Calculated properties

As measured, CsBr (Pm-3m) has a highest zone-centre phonon of 76.39 cm⁻¹ (measured phonon dispersion). When NaCl-type CsBr is calculated with DFT (PBEsol) (remark: without LO-TO splitting), the top optical phonon is 72 cm⁻¹.

We ran DFT (PBEsol) on ordered In0.5Ga0.5P (No. 156) (+2.4% uniaxial strain parallel to [0001]) and found that its bulk modulus is 68 GPa.

When Na2MgZnAs2 (No. 115) is calculated with PET-OMAD-S (machine-learned potential), the shear modulus (Hill average) is 21.55 GPa, the Young's modulus (Hill average) is 53.96 GPa, the highest zone-centre vibration of the computed cell is 302.6 cm⁻¹, the energy of mixing from NaMgAs and NaZnAs in the P4/nmm structure is -8.499 meV/atom, the Poisson's ratio (Hill average) is 0.252 and the longitudinal speed of sound in a polycrystal is 4.175 km/s.

When CoNi3Al4 (No. 229) is calculated with DFT (PBEsol), the density is 6.117 g/cm³, the mean distance to the nearest neighbour is 2.473 Å, the lattice constant a is 5.710 Å, the mean distance from Ni to its 8 nearest neighbours is 2.473 Å and the mean distance from Co to its 8 nearest neighbours is 2.473 Å.

We ran GW (G₀W₀@PBE) on antifluorite Rb2S (Fm-3m) and found that its theoretical smallest direct gap is 4.006 eV.

When unstrained MgO (Fm-3m) is measured, the volume is 9.31 Å³/atom (296 K, diffraction). When rock-salt MgO (-1.6% uniaxial strain parallel to [001]) is calculated with rigid-ion Morse (force field), the volume is 9.5 Å³ per atom.

As measured, ZnTe (cubic (Td), F-43m) at ambient pressure has an electron mass of 0.12 m_e (single crystal). We ran WC on ZnTe (F-43m) (at 2 GPa) and found that its mean electron mass is 0.09 electron masses.

When TiTaW2 (No. 123) is calculated with DFT (PBE), the density of states within about 0.2 eV of the Fermi level is 1.238 states/eV per atom, the mean Fermi velocity is 4.887 10⁵ m/s, the shear modulus (Hill average) is 65.75 GPa, the Young's modulus (Hill average) is 179.2 GPa, the elastic constant C11 is 308.7 GPa and the elastic constant C12 is 165.9 GPa.

Measurements on unstrained Pt2Si (I4/mmm) find a volume of 15.49 Å³/atom (diffraction). We ran r2SCAN meta-GGA on Pt2Si (I4/mmm) (-3% biaxial strain in the (001) plane) and found that its volume is 15.1 Å³ per atom.

We ran DFT (PBEsol) on SiTi3N2 (No. 38) and found that its lowest optical phonon at the zone centre (negative if imaginary) is 122.1 cm⁻¹.

We ran DFT (PBEsol) on zinc-blende BeS (F-43m) (+1% uniaxial strain along [110]) and found that its longitudinal speed of sound in a polycrystal is 8.742 km/s, its transverse speed of sound in a polycrystal is 5.239 km/s and its elastic Debye temperature is 712.2 K.

We ran DFT (PBEsol) on NaCl-type SrO (under biaxial strain of +2.25% in the (001) plane) and found that its hole mass (harmonic mean over directions) is 0.829 m_e, its energy relative to the unstrained cell is 9.801 meV/atom and its mean in-plane stress, positive in tension is 3.988 GPa.

We ran DFT (PBEsol) on ordered Mg0.5Zn0.5O (No. 166) (+0.8% uniaxial strain parallel to [1-100]) and found that its lowest optical phonon at the zone centre (negative if imaginary) is 155.9 cm⁻¹.

We ran HSE06@PBE on cubic antiperovskite K3BrO (using the K3AuO cell parameters) and found that its theoretical band gap is 2.41 eV.

We ran r2SCAN meta-GGA on HfF2 (I4/mmm) and found that its density is 9.887 g/cm³, its mean distance to the nearest neighbour is 2.292 Å, its lattice constant a is 3.939 Å, its lattice constant c is 4.688 Å and its mean distance from the F site to its 6 nearest neighbours is 2.309 Å.

When GaAl3As4 (I-42m) is calculated with DFT (PBEsol) (remark: doubtful), the mean electron mass is 0.33 electron masses.